Computed values

## GaInO3 (P61)
TASK results
median energy of optical transitions: 11.31 eV

## CuAl (P21/m)
EAM (force field) results
remark: doubtful: it relaxed to a cell whose proportions differ from the given one's by over 8%
volume: 12.7 Å³ per atom
observed: CuAl (C2/m): volume = 14.03 Å³/atom (diffraction)

## RuSrGe3(11-20) (P63/mmc), 9.2-Å-thick slab
rev-vdW-DF2 results
remark: doubtful: it includes the strain energy of another functional's geometry
surface energy per unit area: 1.14 J m-2

## La4Ge3 (I-43d), neutral Ge vacancy (V_Ge), 28-atom supercell, Ge-rich conditions
DFT-PBEsol results
defect formation energy: 2.48 eV

## HfWCr4 (F-43m), neutral Cr vacancy, 24-atom cell, from the pure elements
rSCAN results
remark: doubtful: it includes the strain energy of another functional's geometry
defect formation energy: 2.58 eV

## MoVS3Se (Cm), sheet, 2 layers
HSEsol results
theoretical energy band gap: 0.00 eV

## AlAg3La(100) (I4mm), 6.4-Å-thick slab
DFT-r2SCAN results
mean nearest-neighbor separation: 2.688 Å
film thickness t from the outermost nuclear positions: 4.506 Å
minimum nearest-neighbour distance: 2.483 Å

## Fe5Co3Pd2 (P4/mmm)
DFT-r2SCAN results
C13: 156.6 GPa
C33: 263.3 GPa
C44: 116.5 GPa
largest on-site spin moment: 3.364 Bohr magnetons
Poisson's ratio (Voigt–Reuss–Hill average): 0.292
vL (polycrystal): 5.826 km s⁻¹